trigonal Zn2Cd4SeTe5 in P3m1, +3% equibiaxial strain in (0001) / hybrid DFT (HSE06) / relative change in the (0001) interplanar spacing -2.034 %
tetragonal LaPdP in I41md / BEEF-vdW / bulk elastic modulus 99 GPa
n = 3 Ruddlesden–Popper Sr4Ti3O10, -0.5% equibiaxial strain in (001) / hybrid DFT (HSE06) / calculated E_g^dir 3.697 eV
CsCdTlF4 in I4mm / DD-r²SCANH+SOC / calculated energy gap 7.2 eV
tetragonal MgTe (magnesium telluride) in P42/mnm, under 2 GPa / B1WC / calculated E_g^dir 3.468 eV; vs experiment: MgTe (F-43m) at ambient pressure: band gap = 3.5 eV (quoted in the Experimental column of Table 1)
Mo2IrRh in P4/mmm / DFT-PBEsol / average volume per atom 14 Å^3/atom
Sc2Pt3Al in R-3m / WC / density of states within about 0.2 eV of the Fermi energy 0.524 states/eV per atom
hexagonal BaGa5 in P6/mmm / PET-OMat-S (machine-learned potential) / C11 54.82 GPa / C12 40.17 GPa / C13 16.07 GPa / C33 59.05 GPa / C44 -11.58 GPa
monoclinic Ac4N2TeSeI2 in Cm / DFT (r2SCAN) / average volume per atom 34 Å^3/atom
triclinic ordered PtI0.5Br1.5 in P1, -1% equibiaxial strain in (001) / DD-RSH-CAM / calculated E_g^dir 3.021 eV
orthorhombic ordered Cs0.6Li0.4Cl in Imm2 / DFT (r2SCAN) / calculated energy gap 6.0 eV
orthorhombic SbO2At in Cmcm, -1% equibiaxial strain in (001) / r²SCAN+D3(BJ) / calculated energy gap 0.0 eV